Calculated properties

crystal & space group & method & average volume per atom [Å³ per atom] & measured \\
\hline
BaZnMoF7 & P2_1/c & r2SCAN meta-GGA & 13.8 & - \\
Zn3BeTe4 & P-43m & r2SCAN meta-GGA & 27.0 & - \\
PbSi3Te4 & Pm-3m & r2SCAN+rVV10 & 27.1 & - \\
Zn3BeS4 & R3m & r2SCAN+rVV10 & 18.1 & - \\
Zn2Ni11O13 & Immm & r2SCAN+U & 9.2 & - \\
monazite-type PbCrO4 & - & r2SCAN meta-GGA & 14.7 & volume = 14.62 Å³/atom (diffraction) \\
Ca3Zn & Cmcm & r2SCAN meta-GGA & 34.3 & - \\
4H-NbSe2 & P-6m2 & r2SCAN+rVV10 & 22.4 & volume = 21.56 Å³/atom (diffraction) \\
LiZnAsO4 & Imma & r2SCAN meta-GGA & 10.3 & - \\
orthorhombic La2Ti2O7 & Cmc2_1 & r2SCAN+rVV10 & 12.5 & La2Ti2O7 (P21): volume = 12.65 Å³/atom (diffraction) \\
Fe2Co5Ge & Pbam & r2SCAN meta-GGA & 11.4 & - \\
CuMn2O4 & P4_332 & r2SCAN+U & 10.4 & CuMn2O4 (Fd-3m): volume = 10.25 Å³/atom (diffraction) \\